Ni2CuIn3 (Cmmm)
functional: r2SCAN meta-GGA
average volume per atom: 17.4 A^3/atom

NiMnInAl (P4/mmm, no. 123), +3% biaxial strain in the (001) plane
functional: DFT (PBE)
average volume per atom: 15.0 A^3/atom

MnMgSe₂ (P4̄m2, no. 115), at 1 GPa
functional: r2SCAN meta-GGA
average volume per atom: 25.2 A^3/atom

MoZrK₂O₆ (P4/mmm, no. 123), at 2 GPa
functional: r2SCAN meta-GGA
average volume per atom: 13.1 A^3/atom

β-Y2Si2O7 (C2/m)
functional: r2SCAN+rVV10
average volume per atom: 12.9 A^3/atom
experimental value: volume = 12.92 Å³/atom (280 K, diffraction)

wurtzite zinc(II) sulfide
functional: r2SCAN meta-GGA
average volume per atom: 19.5 A^3/atom
experimental value: volume = 19.81 Å³/atom (diffraction)

Al₄CuPt (P4/mmm, no. 123)
functional: DFT (PBE)
average volume per atom: 17.1 A^3/atom

HfZrO₄ (HZO) (P4̄m2, no. 115), at 6 GPa
functional: vdW-DF
average volume per atom: 11.4 A^3/atom

B2 FeCo
functional: DFT (PBE)
average volume per atom: 11.5 A^3/atom
experimental value: volume = 11.66 Å³/atom (diffraction)

Nb₂ZrPb₃O₉ (Cmm2, no. 35)
functional: MACE-MPA-0 (machine-learned potential)
average volume per atom: 14.6 A^3/atom

MoGe (P2₁3, no. 198)
functional: DFT (PBEsol)
average volume per atom: 15.1 A^3/atom

Nb₂Ba₄O₉ (P6₃/m, no. 176), +2.4% biaxial strain in the (0001) plane
functional: DFT (PBEsol)
average volume per atom: 17.8 A^3/atom

Ga₆N₂As₃Sb (P3m1, no. 156)
functional: PBEsol+D3
average volume per atom: 19.6 A^3/atom

ErTaO4 (I-4m2)
functional: DFT (PBEsol)
average volume per atom: 14.5 A^3/atom
experimental value: ErTaO4 (P2/c): volume = 12.17 Å³/atom (diffraction)

Nb₂Pb₃O₈ (C2, no. 5)
functional: PET-OMat-S (machine-learned potential)
average volume per atom: 17.6 A^3/atom

SiGe (I-4m2)
functional: PET-OMat-S (machine-learned potential)
average volume per atom: 17.4 A^3/atom